Simulation summary

| formula | symmetry | system | experiment | theory | remark | result |
|---|---|---|---|---|---|---|
| Ni4Pd3Pt | I4/mmm, tetragonal | - | - | PBEsol+SOC | - | density of states within about 0.2 eV of the Fermi level 1.584 states/eV per atom; largest spin moment on one atom 0.723 μB; largest orbital moment on one atom, in size 0.102 μB |
| AlB3N4 | Cm, monoclinic | - | - | GFN1-xTB (tight binding) | doubtful: it relaxed to a cell whose proportions differ from the given one's by over 8% | transverse speed of sound in a polycrystal 4.895 km/s; elastic Debye temperature 770.8 K |
| CdTe2O5 | C2/c, monoclinic | - | - | HSE06+BSE | - | refractive index at 589 nm with excitons 2.331 |
| ordered Ta0.1Nb0.9 | P4/mmm, tetragonal | - | - | DFT-PBEsol | - | density of states within about 0.2 eV of the Fermi level 1.533 states/eV per atom |
| Sn2In3PdAg2Cu4 | Pm, monoclinic | uniaxial ε_[001] = +3%, ε⊥ = 0 | - | DFT-PBEsol | doubtful | energy relative to the unstrained cell 5.026 meV/atom |
| YCo2P2 | I4/mmm | - | - | DFT (LDA) | - | orbital moment of the most magnetic element 0.027 μB; Poisson's ratio (Hill average) 0.232; longitudinal speed of sound in a polycrystal 6.942 km/s; transverse speed of sound in a polycrystal 4.102 km/s; elastic Debye temperature 575.0 K |
| Pd7Ge | Fm-3m | +1.2% biaxial strain in the (001) plane | - | DFT-r2SCAN | - | density of states within about 0.2 eV of the Fermi level 1.228 states/eV per atom; energy relative to the unstrained cell 1.199 meV/atom; mean in-plane stress, positive in tension 1.074 GPa |
| KAlSnPbO6 | R3 | - | - | DFT-PBEsol | - | energy of formation -1.71 eV per atom |
| Ru2CaBa3O9 | P-3m1, trigonal | - | Ru2CaBa3O9 (P63/mmc): volume 14.64 Å³/atom (diffraction) | MACE-MPA-0 (machine-learned potential) | - | volume 14.5 Å³ per atom |
| Ga2Cu2Eu | P4/nmm, tetragonal | - | - | MACE-MPA-0 (machine-learned potential) | - | elastic constant C44 14.20 GPa; Poisson's ratio (Hill average) 0.375; longitudinal speed of sound in a polycrystal 3.433 km/s; transverse speed of sound in a polycrystal 1.534 km/s; elastic Debye temperature 195.1 K |
| Ag4Cu | Immm, orthorhombic | - | - | DFT-r2SCAN | - | density 10.16 g/cm³; mean distance to the nearest neighbour 2.780 Å; lattice constant a 2.877 Å; lattice constant b 3.893 Å; lattice constant c 14.45 Å; mean distance from the Cu site to its 12 nearest neighbours 2.805 Å |
| Sn4CuAuPd2 | P312, trigonal | - | - | rev-vdW-DF2 | doubtful: it includes the strain energy of another functional's geometry | energy relative to the P-3m1 order 11.18 meV/atom |
| lead zirconate titanate 50/50 | Pmm2, orthorhombic | biaxially strained by +0.75% in the (001) plane | - | r2SCAN+rVV10 | - | computed band gap 2.68 eV |
| LaSnO2Br | Cm | - | - | N12 | doubtful: it includes the strain energy of another functional's geometry | energy relative to the I4mm order 19.04 meV/atom |
| PtCuAl6 | P4/mmm | at 12 GPa | - | BLYP | - | density of states within about 0.2 eV of the Fermi level 0.337 states/eV per atom |
| SiPtGe | Pnma | - | - | PET-OMat-S (machine-learned potential) | doubtful: it relaxed to a cell whose proportions differ from the given one's by over 8%; without LO-TO splitting | top optical phonon 408 cm⁻¹ |